Computed values

compound & symmetry & case & method & remark & result & measured \\
\hline
Co4NbTa & F-43m, No. 216 & Hf substituting for Ta, 1 of 4 replaced & DFT (PBE) & doubtful: the average over energy may be far from the value at the Fermi level itself, and can even change the other way & spin polarisation near the Fermi level -8.48 % & - \\
Al2As5Ga2In & R3m, No. 160 & - & DFT (PBEsol) & - & lowest optical phonon at the zone centre (negative if imaginary) 36.84 cm⁻¹ & - \\
AlIn3NSb3 & R3m, No. 160 & - & DFT (r2SCAN) & - & volume 28 Å³ per atom & - \\
Ga3AlP2As2 & Pmm2 & Cd substituting for Ga (site 1 of 3), 8.33% Cd & DFT (PBE) & doubtful & net spin moment of the cell 0.206 μB; largest spin moment on one atom 0.020 μB & - \\
C6NbSrTa2 & Cm, No. 8 & - & PET-MAD-S 1.6 (machine-learned potential) & - & shear modulus (Hill average) 52.42 GPa; Young's modulus (Hill average) 142.3 GPa; highest zone-centre vibration of the computed cell 1402 cm⁻¹; energy of mixing from SrNb3C6 and SrTa3C6 in the R3m structure -1.776 meV/atom & - \\
Br2CdCl4Ge & - & two-dimensional structure & DFT (PBE) & - & electron affinity 5.1 eV & - \\
AlN3ScY & P3m1, No. 156 & neutral antisite Y on the Sc sublattice, supercell size: 24 atoms & DFT (PBE) & - & mean outward shift of the defect site's first shell of neighbours 0.061 Å; largest shift of a host atom 0.082 Å & - \\
N4PbSi2 & I-42d, No. 122 & Sb substituting for Pb, 1 of 4 replaced & DFT (PBE) & doubtful & net spin moment of the cell 0.409 μB; largest spin moment on one atom 0.074 μB & - \\
AsBiF2N2 & C2/c, No. 15 & two-dimensional structure, 1-layer slab & HSE06@PBE & - & calculated band gap 3.3 eV & - \\
Au & Im-3m & (110) surface, 6.9 Å film & DFT (PBEsol) & - & work function 5.3 eV & Au (fcc, Fm-3m): work function 5.2 eV (single crystal, (110) face) \\
MoReS4 & Pmmn, No. 59 & - & PBE+D3(BJ) & - & bulk modulus 56 GPa & - \\
MgMnO8Rh4 & F-43m, No. 216 & - & HSEsol & doubtful: it includes the strain energy of another functional's geometry & energy of mixing from MgRh2O4 and MnRh2O4 in the Fd-3m structure 0.783 meV/atom & - \\
GeO4Si & P2_1/c, No. 14 & (001) surface plane, film thickness 4.7 Å & PBE0@PBE & - & calculated band gap 7.0 eV & - \\
L1₂-ordered AgPd3 & - & - & DFT (PBEsol) & - & volume 15 Å³ per atom & - \\
In3SSeTe & P3m1, No. 156 & (11-20) surface plane, film thickness 8.3 Å & DFT (PBE) & - & work function 4.2 eV & - \\
AlInO6Y2 & R3, No. 146 & - & SCAN & - & volume 12 Å³ per atom & - \\
MgSe2Sr & R-3m, No. 166 & Ag substituting for Sr, -1.5% (0001) biaxial strain ({111} of the parent cubic lattice), 1 out of 7 replaced & DFT (PBEsol) & - & substitution energy 4.5 eV & - \\
GeN4Si2 & P2_1/m, No. 11 & C substituting for N (site 1 of 4), 6.25% C substitution & DFT (PBE) & - & lattice constant a 7.873 Å; lattice constant b 2.988 Å; lattice constant c 7.914 Å; mean distance from the doped site to its 3 nearest neighbours 1.854 Å; change in volume per atom 1.350 % & - \\
IrNiSi2 & Pmc2_1, No. 26 & - & PET-OMat-S (machine-learned potential) & - & bulk modulus 186 GPa & - \\
Al4As3P & P-43m & Sn substituting for Al, 1 in 16 & DFT (PBE) & - & lattice constant a 5.713 Å; mean distance from the doped site to its 4 nearest neighbours 2.674 Å; change in volume per atom 1.840 % & - \\
NaNbO3 & R3m, No. 160 & - & MACE-MPA-0 (machine-learned potential) & - & volume 13 Å³ per atom & NaNbO3 (Pbcm): volume 11.88 Å³/atom (diffraction) \\
Sn2S3Se & Imm2 & Br substituting for Se, 1 in 4 & DFT-LDA & doubtful: it includes the strain energy of another functional's geometry & substitution energy -0.8 eV & - \\
Ag2F & P-3m1, No. 164 & O substituting for F, 1 of 9 replaced & WC & - & density of states within about 0.4 eV of the Fermi level 0.117 states/eV per atom & - \\
Ga4Al2PN5 & C2 & - & DFT (PBEsol) & - & longitudinal speed of sound in a polycrystal 7.626 km/s; transverse speed of sound in a polycrystal 4.294 km/s; elastic Debye temperature 614.7 K & - \\